DFT results

r2SCAN meta-GGA predicts that a (100) film of Sc5HfN4 (about 13 Å thick (on the ordered crystal's own axes), with Al for the outermost Sc) has a density of states within about 0.2 eV of the Fermi energy of 0.439 states/eV per atom.
SevenNet-0 (machine-learned potential) predicts that a neutral C vacancy in Zr2TaC2 (C2/c) (30-atom cell, from the pure elements) has an E_form of 1.63 eV.
MGGAC predicts that ordered RuGe0.125Si0.875 (P4/mmm) has a density of states within about 0.4 eV of the Fermi energy of 0.155 states/eV per atom.
SOGGA gives a (010)-oriented surface of YPt2In (P21/m) (10.9 Å slab) an electron work function of 4.15 eV.
HISS predicts that the (11-20) surface of LaPbSbO6 (P312) (8.2 Å film) has a theoretical band gap of 3.75 eV.
HSE06 hybrid DFT predicts that a (010)-oriented surface of LiCNS (Pnma) (9.1 Å slab) has a theoretical band gap of 5.10 eV.
r2SCAN+rVV10 gives NbCo2Te3 (P21/m) a V/N of 23.0 Å3/atom.
In experiments on HfSi2 (Cmcm), a = 3.677, b = 14.55, c = 3.649 Å (X-ray diffraction, on the paper's own axes). r2SCAN meta-GGA predicts that C49 HfSi2 (Cmcm) has a lattice constant a of 3.656 Å, a b lattice parameter of 14.59 Å and a c of 3.642 Å.
r2SCAN meta-GGA predicts that a (100)-oriented surface of CuCN2 (Cmcm) (4.5 Å slab) has a surface energy γ of 0.62 J/m^2.
HSE06+D3(BJ) gives Ge_{Bi} (site 1 of 3) in Bi3InSe6 (Cm) (1 of 9 replaced) (remark: doubtful: it includes the strain energy of another functional's geometry) a substitution energy of 0.94 eV.
DFT (PBEsol) gives a (101)-oriented surface of Mn8Co (I4/mmm) (12.5 Å slab) (remark: doubtful) a total magnetic moment per atom of 0.24 μB per atom.
r2SCAN meta-GGA predicts that Sc substituting for Zr in Zr2Pd9Zn (P4/mmm) (1 in 4) has a lattice constant a of 3.980 Å, a c of 11.73 Å, a mean dopant-site bond length (CN = 12) of 2.812 Å and a ΔV_atom/V_atom of -0.383 %.
HSE06 hybrid DFT predicts that the (110) surface of Zr5RuCo4 (P4/mmm) (9.0 Å film) (remark: doubtful) has an electron work function of 4.00 eV.
HSE06 hybrid DFT gives a (100)-oriented surface of NaBGeO4 (I-4) (4.8 Å slab) a theoretical minimum direct band gap of 5.970 eV.
MACE-MPA-0 (machine-learned potential) gives marcasite-type RuN2 an enthalpy of formation of 0.33 eV per atom.
DFT (PBEsol) predicts that O_{B} in YRh2NiB (P2/m) (1 of 6 replaced) has a density of states within about 0.4 eV of the Fermi energy of 0.392 states/eV per atom.
r2SCAN meta-GGA predicts that a (10-10)-oriented surface of YCuPb (P63mc) (15.8 Å slab) has an electron work function of 4.39 eV.
DFT (PBEsol) gives the (100) surface of Rb2AgCl7 (C2/m) (10.0 Å film) an ionization energy of 6.06 eV.
DFT (PBEsol) gives a neutral Te vacancy (4-fold site) in RbTbCdTe3 (Cmcm) (36-atom cell, from the pure elements) (remark: not the ground state) an E_form of 2.26 eV.
r2SCAN meta-GGA predicts that Mo substituting for Ti (5-fold site) in Ti4N3 (Cmmm) (1 in 16) has a density of states within about 0.4 eV of the Fermi energy of 0.482 states/eV per atom.
DFT (PBEsol) gives a (110)-oriented surface of L21 GdAu2In (7.3 Å slab) a total magnetic moment per atom of 1.78 μB per atom.
MACE-MPA-0 (machine-learned potential) gives Mg2AgPd3Al4 (P1) a V/N of 16.8 Å3/atom.
SCAN+rVV10 gives Ba2SeH2 (P-3m1) an average electron effective mass of 0.65 m0.
HSE06 hybrid DFT gives the (001) surface of BaPd4Ge4 (I4/m) (4.8 Å film) (remark: doubtful) a theoretical band gap of 0.45 eV.
In the lab, GeS2 (phase not stated) shows a band gap of 3.4 eV. DSH predicts that GeS2 (Fdd2) has a theoretical largest gap near EF of 4.597 eV and a theoretical E_LUMO − E_HOMO of 4.597 eV.
optB86b-vdW gives neutral Ge_{i} in ordered Sn0.25Ge0.1875Si0.5625 (Pm) (vs. pure elements, 32 atoms/cell) (remark: doubtful: it includes the strain energy of another functional's geometry) an E_form of 2.74 eV.
r2SCAN meta-GGA predicts that a neutral F interstitial in LiInRh4O8 (F-43m) (28-atom cell) has a maximum host-atom displacement of 0.127 Å.
DFT (PBEsol) gives the (110) surface of Nb8Ni (I4/mmm) (13.5 Å film) a surface energy γ of 2.56 J/m^2.
DFT (PBEsol) gives a (100)-oriented surface of V7Mo2 (C2/m) (9.0 Å slab) a surface energy γ of 3.17 J/m^2.
HSE06 hybrid DFT gives a neutral Ge vacancy in SrGeF6 (R-3) (32-atom cell) (remark: doubtful) a theoretical largest gap near EF of 3.577 eV.
r2SCAN+SOC gives Pb substituting for Ge (site 2 of 2) in Ag4CdGe2S7 (Cc) (1 in 4) (remark: doubtful: it includes the strain energy of another functional's geometry) a substitution energy of 1.05 eV.
HSE06 hybrid DFT predicts that a (100)-oriented surface of LaPd2Sn2 (C2/m) (8.4 Å slab) has a density of states within about 0.2 eV of the Fermi energy of 0.633 states/eV per atom.